First-principles data

Formula, Space group, System, Theory, Remark, Result, experiment
PdSi2, "Fm-3m, no. 225", -, HSE12+SOC, -, lowest zone-center optical phonon frequency (negative if imaginary) 255.4 cm^-1, -
TaZrTi2N4, Pmm2, -, DFT (r2SCAN), -, atomic volume 10.4 Å3/atom, -
Ta2CuSb3, "P-4m2, no. 115", -, hybrid DFT (HSE06), -, atomic volume 19.5 Å3/atom, -
CdLaYAl, F-43m, -, hybrid DFT (HSE06), -, lowest zone-center optical phonon frequency (negative if imaginary) 103.2 cm^-1, -
CdRhHf4, "P4/mmm, no. 123", lattice parameters set to Hf4RhIn values, SG4, -, DOS near E_F (about ±0.2 eV) 0.675 states/eV per atom, -
SbSAt, "P21/m, no. 11", -, hybrid DFT (HSE06), -, electron band mass 0.24 m₀, -
Zn3CdSe2Te2, "R3m, no. 160", -, DFT (LDA), -, calculated bandgap energy 0.00 eV, -
AuGaTe2, I-42d, -, PBEsol+D3, without LO-TO splitting, highest optical phonon frequency at Γ 204 cm^-1, -
TiNa2TeO6, "R3, no. 146", -0.8% biaxial strain parallel to (0001), MACE-MPA-0 (machine-learned potential), without LO-TO splitting, highest optical phonon frequency at Γ 668 cm^-1, -
Ag3Ni2, "R-3m, no. 166", -, MACE-MPA-0 (machine-learned potential), without LO-TO splitting, highest optical phonon frequency at Γ 202 cm^-1, -
Y2GeSi2, Immm, -, vdW-DF3-opt1, -, atomic volume 20.3 Å3/atom, -
SrLiN, I4mm, -, DFT (LDA), -, atomic volume 15.0 Å3/atom, -
SrMg6In2, P4/mmm, -, DFT (r2SCAN), -, crystallographic density D_x 3.312 g/cm³; average nearest-neighbour interatomic distance 3.030 Å; unit cell dimension a 4.679 Å; c lattice constant 10.61 Å; avg. distance from In to its 5 NNs 2.893 Å, -
Mg2SnGeO6, C2/m, -, r²SCAN+D3(BJ), -, electron band mass 0.30 m₀, -
SrP, "P-6m2, no. 187", -, OFR2, -, atomic volume 28.0 Å3/atom, SrP (P-62m): volume = 28.14 Å³/atom (diffraction)
Ti6SeO5, "P-62m, no. 189", -, N12, without LO-TO splitting, highest optical phonon frequency at Γ 496 cm^-1, -
HP-bismuth sesquioxide, -, -1.6% biaxial strain parallel to (0001), r²SCAN0+SOC, -, calculated minimum direct band gap 3.683 eV; E_strain 3.165 meV atom⁻¹; mean in-plane stress (negative in compression) -2.011 GPa, "unstrained Bi2O3 (β, tetragonal, P-421c): band gap = 2.58 eV"
TlLa2RbSe4, "P-6m2, no. 187", -, DFT-PBEsol, -, total (electronic + ionic) dielectric constant 15.0, -
Sc3Zn2Ga, P-3m1, +1.6% biaxial strain in the (0001) plane, DFT (r2SCAN), -, out-of-plane strain ε_⊥ for the (0001) orientation -0.485 %, -
GaAgCa2Te4, "I-42m, no. 121", -, DFT-PBEsol, without LO-TO splitting, highest optical phonon frequency at Γ 210 cm^-1, -
Rh6LuY2Ca3, "Cmmm, no. 65", -, DFT (r2SCAN), -, formation energy per atom -0.66 eV per atom, -
AlGa2P3, "P63mc, no. 186", -, B3PW91, -, calculated bandgap energy 2.61 eV, -
Pt6Si3Ge, "C2/m, no. 12", -, PET-OMat-S (machine-learned potential), -, compression modulus 190 GPa, -
Si5C2Ge3, R3m, -, MACE-MPA-0 (machine-learned potential), -, formation energy per atom 0.31 eV per atom, -